Computed values

r2SCAN meta-GGA predicts that Al4Au2PtPdSr2 in Amm2 has an energy of formation of -0.81 eV/atom.
PET-OMAD-S (machine-learned potential) predicts that ZnCd3SeTe3 in R3m has an energy of formation of -0.39 eV/atom.
AM05 gives Pt2Si3 in P6_3/mmc an energy of formation of -0.60 eV/atom.
r2SCAN meta-GGA gives Ga3AsBi2 in P4/mmm an energy of formation of 0.23 eV/atom.
MACE-MPA-0 (machine-learned potential) gives In3Cu4Co in P3m1 an energy of formation of 0.34 eV/atom.
vdW-DF predicts that Li8Si in I4/mmm (remark: doubtful: it includes the strain energy of another functional's geometry) has an energy of formation of -0.09 eV/atom.
r2SCAN meta-GGA gives Pb5SSe2Te2 in R-3m (R-3m order with 43% unlike pairs) an energy of formation of -0.60 eV/atom.
rSCAN gives NbAsO5 in P4/nmm (remark: doubtful: it includes the strain energy of another functional's geometry) an energy of formation of -2.16 eV/atom.
WC gives Cs4KCuO2Te in P4/mmm (remark: doubtful: it includes the strain energy of another functional's geometry) an energy of formation of -1.05 eV/atom.
DFT-LDA gives ordered CoGa0.8Al0.2 in P4/mmm (remark: doubtful: it includes the strain energy of another functional's geometry) an energy of formation of -0.45 eV/atom.
mBEEF predicts that WSiSe in P4/nmm (remark: doubtful: it includes the strain energy of another functional's geometry) has an energy of formation of 0.03 eV/atom.
DFT-LDA gives Pb2SnTi3O9 in P4/mmm (remark: doubtful: it includes the strain energy of another functional's geometry) an energy of formation of -2.73 eV/atom.
DFT (PBEsol) gives Ta2BaO6 in C2/m an energy of formation of -3.04 eV/atom.
AM05 predicts that SnCuLa3Se7 in P6_3 (remark: doubtful: it includes the strain energy of another functional's geometry) has an energy of formation of -1.42 eV/atom.
SCAN predicts that YO3 in Cmcm (remark: doubtful: it includes the strain energy of another functional's geometry) has an energy of formation of -2.37 eV/atom.
r2SCAN+D4 gives BeRbSb in P6_3/mmc an energy of formation of -0.31 eV/atom.
HSE06 hybrid DFT gives Zn3Mg2S2Te3 in R3m an energy of formation of -0.87 eV/atom.
DFT (PBEsol) predicts that AlTiO3 in Pnma has an energy of formation of -2.93 eV/atom.
AM05 predicts that ScP in P63/mmc (started as wurtzite) has an energy of formation of -1.24 eV/atom. In experiments on ScP (Fm-3m), the formation enthalpy is -343 kJ/mol, or -1.78 eV/atom (298 K, Knudsen effusion at 1767-2209 K).
TPSS predicts that ZnCu2I4 in Fmm2 (remark: doubtful: it includes the strain energy of another functional's geometry) has an energy of formation of -0.34 eV/atom.
HSE06 hybrid DFT gives ZnHgSSe in Cm an energy of formation of -0.55 eV/atom.
PET-MAD-S 1.6 (machine-learned potential) predicts that Ag3Cu3Sn2 in R3m has an energy of formation of 0.10 eV/atom.
revTPSS predicts that Sr2MgPd4Sb3 in P-4m2 (remark: doubtful: it includes the strain energy of another functional's geometry) has an energy of formation of -0.78 eV/atom.
DFT (PBEsol) predicts that Zn3Pt2Sr in P6/mmm has an energy of formation of -0.58 eV/atom.